With GLLB-SC, we obtain for a sheet of SnSSe [P2/m] (1 layer) a computed minimum direct energy gap of 1.784 eV.
Experimentally, In0.5Al0.5P (zincblende random alloy, F-43m) has a smallest direct gap of 2.6 eV (film, low-temperature optical absorption). With revPBE+D3(BJ), we obtain for ordered In$_{0.5}$Al$_{0.5}$P [R3m, no. 160] a computed minimum direct energy gap of 1.523 eV.